Formula	Symmetry	System	Functional	Remark	Result	experiment
In₃Fe₃Mn₂	Pmmm, no. 47	-	r2SCAN	-	calculated density 8.040 g/cm³; average nearest-neighbor distance ⟨d_NN⟩ 2.713 Å; length of lattice vector a 3.782 Å; lattice constant b 4.105 Å; unit cell dimension c 8.273 Å; ⟨d_NN⟩ (In site, 12-fold coordination) 2.863 Å	-
Ga2Al4Sb3As3	P3m1	-	PBEsol	-	calculated density 4.489 g/cm³; average nearest-neighbor distance ⟨d_NN⟩ 2.522 Å; length of lattice vector a 4.165 Å; unit cell dimension c 20.62 Å; ⟨d_NN⟩ (Sb site, 4-fold coordination) 2.617 Å	-
Sn₆CuPd	P1̄, no. 2	-	PBEsol	-	calculated density 7.849 g/cm³; average nearest-neighbor distance ⟨d_NN⟩ 2.621 Å; length of lattice vector a 6.353 Å; lattice constant b 6.357 Å; unit cell dimension c 6.459 Å; ⟨d_NN⟩ (Cu site, 6-fold coordination) 2.615 Å	-
Ni₂V₃	C2/c, no. 15	-	r2SCAN	-	calculated density 7.467 g/cm³; average nearest-neighbor distance ⟨d_NN⟩ 2.468 Å; length of lattice vector a 8.697 Å; lattice constant b 4.600 Å; unit cell dimension c 6.525 Å; lattice angle β of the conventional cell 112.9 degrees	-
Ru₂Sc₄Li	R3̄m, no. 166	-	PBEsol	-	calculated density 5.026 g/cm³; average nearest-neighbor distance ⟨d_NN⟩ 2.692 Å; length of lattice vector a 4.549 Å; unit cell dimension c 21.51 Å; ⟨d_NN⟩ (Ru site, 11-fold coordination) 2.862 Å	-
AlGa₆N₂As₅	Cm, no. 8	-	r2SCAN	-	calculated density 5.321 g/cm³; average nearest-neighbor distance ⟨d_NN⟩ 2.220 Å; length of lattice vector a 12.42 Å; lattice constant b 3.801 Å; unit cell dimension c 11.25 Å; lattice angle β of the conventional cell 94.95 degrees	-
CsGdS2	R-3m	-	PBEsol	-	calculated density 5.146 g/cm³; average nearest-neighbor distance ⟨d_NN⟩ 2.938 Å; length of lattice vector a 4.081 Å; unit cell dimension c 23.77 Å; ⟨d_NN⟩ (Gd site, 6-fold coordination) 2.772 Å	a = 4.116, c = 24.043 Å
LaY2ScP4	Imma	Imma order with 62% unlike pairs	r2SCAN	-	calculated density 4.328 g/cm³; average nearest-neighbor distance ⟨d_NN⟩ 2.828 Å; length of lattice vector a 8.078 Å; lattice constant b 11.41 Å; unit cell dimension c 8.082 Å	-
AuLa	Pm3̄m, no. 221	-	PBEsol	-	calculated density 10.89 g/cm³; average nearest-neighbor distance ⟨d_NN⟩ 3.216 Å; length of lattice vector a 3.713 Å; shortest interatomic distance involving Au 3.216 Å	-
GaSCl	P3m1	-	HSE06+D3	-	calculated density 3.150 g/cm³; average nearest-neighbor distance ⟨d_NN⟩ 2.186 Å; length of lattice vector a 3.643 Å; unit cell dimension c 6.296 Å; shortest interatomic distance involving Ga 2.118 Å	-
scheelite NbNdO₄	-	-	PBEsol	-	calculated density 6.432 g/cm³; average nearest-neighbor distance ⟨d_NN⟩ 1.963 Å; length of lattice vector a 5.282 Å; unit cell dimension c 11.15 Å; ⟨d_NN⟩ (Nd site, 8-fold coordination) 2.416 Å	a = 5.34, c = 11.476 Å (diffraction)
Ti2CoAl3	P63/mmc	-	r2SCAN	-	calculated density 4.428 g/cm³; average nearest-neighbor distance ⟨d_NN⟩ 2.592 Å; length of lattice vector a 5.094 Å; unit cell dimension c 7.863 Å; ⟨d_NN⟩ (Co site, 6-fold coordination) 2.454 Å	-
Al₄Cu₆Rh₃Ag₃	Cm, no. 8	-	PBEsol	-	calculated density 8.646 g/cm³; average nearest-neighbor distance ⟨d_NN⟩ 2.489 Å; length of lattice vector a 10.29 Å; lattice constant b 8.131 Å; unit cell dimension c 7.192 Å; lattice angle β of the conventional cell 134.3 degrees	-
TaKO₃	Pm3̄m, no. 221	under biaxial strain of -2% in the (110) plane	HSE06	-	calculated density 7.211 g/cm³; average nearest-neighbor distance ⟨d_NN⟩ 2.129 Å; shortest Ta–X distance (X in the first shell) 1.954 Å; longest Ta–neighbour distance in the first coordination sphere 1.988 Å; perpendicular strain ε_⊥ along the (110) normal 1.337 %	unstrained TaKO3 (cubic perovskite, Pm-3m): density = 7.012 g/cm³
ZnRhH6	R-3	-	PBEsol	-	calculated density 5.091 g/cm³; average nearest-neighbor distance ⟨d_NN⟩ 1.674 Å; length of lattice vector a 4.548 Å; unit cell dimension c 9.524 Å; ⟨d_NN⟩ (H site, 2-fold coordination) 1.732 Å	-
Mn₄Co₃Fe₂	C2/m, no. 12	-	PBEsol	doubtful	calculated density 9.251 g/cm³; average nearest-neighbor distance ⟨d_NN⟩ 2.407 Å; length of lattice vector a 7.684 Å; lattice constant b 3.442 Å; unit cell dimension c 7.280 Å; lattice angle β of the conventional cell 108.6 degrees	-